r2SCAN run on AlTa₃N₆ (Ia-3, #206) finished: volume = 11 Å³/atom
r2SCAN run on Zn3P2 (Ia-3) finished: volume = 18 Å³/atom; vs expt.: Zn3P2 (P42/nmc): volume = 18.59 Å³/atom (diffraction)
rev-vdW-DF2 run on BaCaSi (P4/nmm, #129) finished: volume = 33 Å³/atom
r2SCAN run on KWMo₂Te₃ (P2₁/m, #11) finished: volume = 27 Å³/atom
r²SCAN+U run on InMoO₃ (R3c, #161) finished: volume = 12 Å³/atom
HSE06 run on LiCaAlBi2 (P2/m) finished: volume = 28 Å³/atom
HSE06 run on Y2CS (C2/m) finished: volume = 20 Å³/atom
r2SCAN run on molybdenum dioxide (MoO₂) (Pnma, #62) finished: volume = 11 Å³/atom; vs expt.: MoO2 (P21/c): volume = 10.83 Å³/atom (diffraction)